Simulation summary

## BiVBr6, two-dimensional structure, +2% uniaxial strain along a shortest lattice vector
HSE06 results
ionization energy: 7.46 eV

## ZrMoS4 [#187]
LDA results
remark: doubtful: it includes the strain energy of another functional's geometry
formation energy: -1.21 eV/atom

## Mg2Zn3O5 [#160]
MACE-MPA-0 (machine-learned potential) results
bulk modulus: 124 GPa

## MoFeAl6 [#12], -1.2% biaxial strain in the (100) plane
LDA results
density of states within about 0.2 eV of the Fermi level: 0.524 states/eV per atom
energy relative to the unstrained cell: 3.952 meV/atom
mean in-plane stress, positive in tension: -3.942 GPa

## Ag12Sn3Sb [#25], +1.5% uniaxial strain along [100], other dimensions held
PET-OMat-S (machine-learned potential) results
energy relative to the unstrained cell: 1.311 meV/atom
uniaxial stress, positive in tension: 1.385 GPa

## TiMoSe2S2 [#187]
PBE+D3(BJ) results
lattice constant a: 3.273 Å
lattice constant c: 12.29 Å
density: 5.330 g/cm³
mean distance to the nearest neighbour: 2.474 Å
shortest distance from Se to its first shell of neighbours: 2.521 Å
longest distance from Se to its first shell of neighbours: 2.521 Å

## BN [#187]
GFN1-xTB (tight binding) results
lowest optical phonon at the zone centre (negative if imaginary): 11.06 cm⁻¹

## AlSc2Ga3N6 [#156], -2% uniaxial strain along [0001]
GGA-PBEsol results
mean transverse strain: 0.360 %

## Hf3ZrO8 [#38], +3% uniaxial strain along [001]
GGA-PBEsol results
lattice constant a: 3.551 Å
lattice constant b: 7.098 Å
lattice constant c: 10.59 Å
density: 9.388 g/cm³
mean distance to the nearest neighbour: 2.049 Å
shortest distance from Zr to its first shell of neighbours: 2.060 Å

## Ba2Sr2MoRuO8 [#38], +1% biaxial strain in the (001) plane
GGA-PBE results
longest distance from Mo to its first shell of neighbours: 2.062 Å
strain normal to the (001) plane: -0.667 %

## NbCr2Ta3C6 [#143]
SevenNet-0 (machine-learned potential) results
volume: 11.3 Å³/atom

## Ge4SSeTe2 [#6]
rSCAN results
mean electron effective mass: 0.22 m_e

## CSi9 [#82]
PET-OMat-S (machine-learned potential) results
elastic constant C44: 83.50 GPa
Poisson's ratio (Hill average): 0.220
Vickers hardness (empirical estimate): 10.31 GPa
longitudinal speed of sound in a polycrystal: 8.800 km/s
transverse speed of sound in a polycrystal: 5.270 km/s
elastic Debye temperature: 663.8 K

## AlInGa4N6 [Cm], +1.5% shear strain between [100] and [010]
GGA-PBE results
mean electron effective mass: 0.16 m_e

## GaAlSb2 [#8], -1% biaxial strain in the (001) plane
GGA-PBE results
density of states within about 0.2 eV of the Fermi level: 0.406 states/eV per atom
energy relative to the unstrained cell: 1.649 meV/atom
mean in-plane stress, positive in tension: -1.112 GPa

## BaLaGaO4 [#107], +3% uniaxial strain along [001]
GGA-PBE results
volume: 14.9 Å³/atom
expt.: unstrained BaLaGaO4 (P212121): volume = 15.42 Å³/atom (diffraction)